Calculated properties

Formula & Space group & System & Theory & Remark & Result & observed \\
\hline
ZnIr$_{2}$V & P4/mmm, tetragonal & P = 8 GPa & r2SCAN & without LO-TO splitting & highest phonon wavenumber at q = 0 (without LO–TO splitting) 314 cm^-1 & - \\
AlBrI$_{2}$ & P-1, triclinic & - & LDA & - & min. optical phonon freq. at Γ (imag. as negative) 22.44 cm^-1 & - \\
3R-MoTe$_{2}$ & - & - & r2SCAN+rVV10 & - & heat of formation -0.30 eV atom⁻¹ & MoTe2 (P21/m): formation enthalpy = -84 kJ/mol, or -0.2902 eV/atom (powder, 298.15 K, quoted from O'Hare and Hope) \\
Nb$_{3}$B$_{2}$ & P4/mbm, tetragonal & in the unit cell of V$_{3}$B$_{2}$ & PBEsol & - & theoretical bandgap energy 0.00 eV & - \\
Cu2Sb-type AlMnGe & - & P = 10 GPa & LDA & - & net spin moment 0.63 μB/atom & AlMnGe (Cu2Sb type, P4/nmm) at ambient pressure: saturation moment per atom = 0.567 μB (spontaneous moment) \\
InAgSb & Fmmm, orthorhombic & - & PBEsol & without LO-TO splitting & highest phonon wavenumber at q = 0 (without LO–TO splitting) 171 cm^-1 & - \\
ordered Ti$_{0.2}$Zr$_{0.8}$S$_{0.6}$Se$_{1.4}$ & P3m1, trigonal & - & r2SCAN+D3(BJ) & - & heat of formation -1.60 eV atom⁻¹ & - \\
Ga$_{5}$CuY & P4/mmm, tetragonal & - & r2SCAN & - & DOS within ~0.2 eV of E$_{F}$ 0.353 states/eV per atom & - \\
chalcopyrite CuBSe$_{2}$ & - & - & LDA & - & heat of formation -0.13 eV atom⁻¹ & - \\
Cs2MgCl4 & I4/mmm & - & PBEsol+D3(BJ) & - & heat of formation -2.34 eV atom⁻¹ & - \\
GaBr$_{2}$ & C2/m, monoclinic & - & HSE06+D3 & without LO-TO splitting & highest phonon wavenumber at q = 0 (without LO–TO splitting) 323 cm^-1 & - \\
Li$_{2}$CsAsBr$_{6}$ & R-3, rhombohedral & - & r2SCAN+D3(BJ) & doubtful & m$_{e}$* 0.95 m0 & - \\
Zn$_{5}$YSb & P4/mmm, tetragonal & - & SevenNet-0 (machine-learned potential) & - & polycrystalline shear modulus in the Voigt-Reuss-Hill approximation 9.58 GPa; Young's modulus (Voigt–Reuss–Hill average) 27.15 GPa; single-crystal elastic constant C11 65.92 GPa; single-crystal elastic constant C12 50.56 GPa; single-crystal elastic constant C13 43.51 GPa; single-crystal elastic constant C33 88.41 GPa & - \\
K2CdThTeS3 & Pm & - & PBEsol & - & static dielectric constant ε$_{0}$ 12.6 & - \\
PbCa$_{2}$SrTe$_{2}$Se$_{2}$ & P2/m, monoclinic & - & r2SCAN & - & highest phonon frequency at q = 0 for the cell used in the calculation 222.8 cm^-1; formation energy referenced to the P2/m phases of SrCa$_{2}$PbTe$_{4}$ and SrCa$_{2}$PbSe$_{4}$ 53.17 meV/atom & - \\
Ti$_{2}$HfGeO$_{8}$ & Imm2, orthorhombic & - & PBEsol & - & heat of formation -2.83 eV atom⁻¹ & - \\